{"formula": "zirconium carbide Zr2C", "sg": "P-3m1", "xc": "DFT (PBEsol)", "theoretical bandgap [eV]": 0.0}
{"formula": "palmierite-type Ba3V2O8", "case": "at p = 12 GPa", "xc": "HSE06 hybrid DFT", "theoretical bandgap [eV]": 5.6, "lab value": "Ba3V2O8 (R-3m) at ambient pressure: band gap 3.8 eV (powder, diffuse reflectance)"}